Calculated properties

formula & symmetry & case & theory & remark & result & experiment \\
\hline
Y7HgMn8Te8O48 & P1 & - & r²SCAN+U & - & cell volume per atom 12.4 Å^3/atom & - \\
Zr2ZnAl3 & R-3m & (0001) surface & r²SCAN & - & surface energy per unit area 1.87 J/m2 & - \\
MgZn4O5 & P3m1 & (11-20) surface & r²SCAN+rVV10 & - & ionization energy 5.89 eV & - \\
sulvanite Cu3NbSe4 & P-43m & - & HSE06 with spin-orbit coupling where it matters, at 300 K & - & m*_DOS,h (HSE06) 1.17 m0 & - \\
Li2WO4-IV & - & - & r²SCAN & - & self-trapped hole level depth 2.36 eV; self-trapping energy EST of a hole 0.862 eV & - \\
SrNi2As2 & I4/mmm & (001) surface, no spin & r²SCAN+rVV10 & - & surface energy per unit area 1.05 J/m2 & - \\
CaIrO4 & P21 & - & r²SCAN & - & E_form -1.59 eV/atom & - \\
Cd2TeI3 & P21/c & - & r²SCAN+D4 & - & E_form -0.60 eV/atom & - \\
HfTi2N2 & C2/m & neutral vacant N site & r²SCAN & - & change in net magnetic moment per vacancy 0.00 Bohr magnetons & - \\
ZrGeTe4 & Cmc21 & - & HSE & - & calculated VBM–CBM gap 0.65 eV & optical gap 0.5 eV (roughly, an indirect gap, at room temperature, from a Tauc plot, on bulk flakes) \\
Li5Ni7O12 & C2 & (101) surface & r²SCAN & - & molecular H2 adsorption energy (DFT, r2SCAN) -0.11 eV & - \\
Ca2Ga3 & Fdd2 & (331) surface & r²SCAN & - & molecular H2 adsorption energy (DFT, r2SCAN) -0.11 eV & - \\
Ba2TiO4 & P21/c & interstitial F & r²SCAN, against HSE06's band edges & - & donor level below the CBM 4.08 eV; ionisation energy of the defect's deepest level with respect to the closer band edge 1.65 eV; acceptor transition level relative to the valence band maximum 1.65 eV & - \\
CrTi7F24 & P-1 & - & r²SCAN+U & the magnetic order is undecided & largest atom-resolved magnetic moment 2.46 Bohr magnetons; saturation magnetisation μ_0M_s 0.27 T & - \\
Cs3GaO3 & C2/m & - & r²SCAN & - & calculated Eg^dir 3.43 eV & - \\
Ti8Os8P8H & Pm & spin-unpolarized & r²SCAN & - & ρ 10.68 g/cm³; E_coh 6.12 eV/atom; density of states at the Fermi level 0.581 per eV per atom & - \\
ceria (CeO2) & - & - & r²SCAN & - & shear modulus G 78 GPa; Young's modulus E 206 GPa & shear modulus 82.7 GPa (cubic fluorite, ceramic, ultrasonic shear sound speed and XRD density), Young's modulus 249 GPa (fluorite, polycrystal, 298 K) \\
MgCu5 & R32 & Br interstitial defect & r²SCAN & - & relaxation volume of one Br interstitial 38.2 Å^3; ΔM_tot of the cell on adding one Br atom 0.00 Bohr magnetons & - \\
CuAlP2S6 & P21/c & - & r²SCAN & - & E_form -0.55 eV/atom & - \\
Ba2SnO4 & P4/mmm & ion: O, by: vacancy, directions: 3 & r²SCAN (on a learned potential's structures, which DFT didn't relax again where its forces were small, with any size correction from that potential's own relaxations) & - & migration barrier Em for 3D O diffusion by the vacancy mechanism 1.42 eV & - \\
Tl6Te3S & P21/c & - & HSE & - & calculated VBM–CBM gap 0.54 eV & - \\
MgCdTe2 & P-4m2 & - & r²SCAN+rVV10 & - & cell volume per atom 34.0 Å^3/atom & - \\
Ac4GeTe3 & Cmmm & - & r²SCAN+rVV10 & - & bulk modulus 55 GPa & - \\
Cu2MoBr6 & R-3 & (01-12) surface & r²SCAN+rVV10 & perhaps lowered by a distortion & surface energy per unit area 0.16 J/m2 & - \\
Hf2Zr2Co2In5 & Pbam & - & r²SCAN & - & cell volume per atom 19.9 Å^3/atom & - \\
Ba3V2O8 & R-3m & - & HSE & - & calculated Eg^dir 5.55 eV; calculated energy gap including spin-orbit interaction 5.37 eV & band gap 3.57 eV (powder, UV-vis diffuse reflectance), optical gap 3.57 eV (powder, diffuse reflectance edge) \\
PaOsAl2 & Fm-3m & - & r²SCAN & - & calculated VBM–CBM gap 0.25 eV & - \\
BiTe & P-3m1 & - & DFT-LDA & - & E_form -0.18 eV/atom & formation enthalpy -34 kJ/mol (298 K, EMF of concentration cells) \\
HfTiO4 & Cmmm & (010) surface & r²SCAN & - & ionization energy 7.32 eV & - \\
AlB2-type ZrB2 & - & (10-11) surface & BEEF-vdW, on RPBE's structures & - & ΔE_ads of H* (DFT, BEEF-vdW) -0.99 eV; E_ads of OH (BEEF-vdW) -1.74 eV; ΔE_H* − ΔE_OH* (BEEF-vdW) 0.74 eV & - \\
SrAl2Sb2O7 & R32 & - & HSE & - & calculated VBM–CBM gap 4.38 eV & - \\
Ca2AuN & Cmcm & (150) surface & r²SCAN & - & surface energy per unit area 0.69 J/m2 & - \\